Q: What does TASK give for ordered Pb3Sn2Se2Te0.5S2.5 in Pm?
A: The calculated Eg is 1.05 eV.

Task: estimate the HISS result for ordered Nb0.8Ta0.2C in I4/m (on the lattice of Hf4TaC5).
Answer: electronic density of states near the Fermi level (within about 0.2 eV) 0.306 states/eV per atom

Q: What does r²SCAN+SOC give for Mg4LaIn3 in P4/mmm?
A: The electronic density of states near the Fermi level (within about 0.2 eV) is 0.361 states/eV per atom.

Task: estimate the PET-OMat-S (machine-learned potential) result for YNiAlGa in Cmc21.
Answer: bulk modulus B0 89 GPa

Q: What does GAM give for La2TiZnAs2O2 in P-4m2?
A: The calculated Eg is 0.00 eV.

Task: estimate the GFN1-xTB (tight binding) result for 1T-niobium disulfide (at 1 GPa).
Answer: calculated Eg 0.00 eV
In the lab, NbS2 (P63/mmc) at ambient pressure shows a band gap of 0 eV (a metal, no gap).

Q: What does DFT-PBEsol give for MnFeCo4Ga2 in R3m (+3.6% biaxial strain in the (11-20) plane)?
A: The net magnetization is 1.15 μ_B/atom.

Task: estimate the rMS-RPBEl result for HgGeH6 in Fm-3m.
Answer: electronic density of states near the Fermi level (within about 0.2 eV) 0.130 states/eV per atom

Q: What does optB88-vdW give for BiSb3As4Te4 in Cm (remark: doubtful: it includes the strain energy of another functional's geometry)?
A: The ΔHf is 0.03 eV per atom.

Q: What does DFT-PBEsol give for HfZrTi2Mn2Ru2 in P-4m2?
A: The lowest zone-center optical phonon frequency (negative if imaginary) is 106.3 1/cm.

Q: What does BLYP give for Mg5ZnSe3Te3 in P3m1?
A: The electron band mass is 0.16 m₀.

Q: What does EAM (force field) give for Fe3Pt2Pd3 in P-4m2 (remark: without LO-TO splitting)?
A: The ω_max(Γ) is 234 1/cm.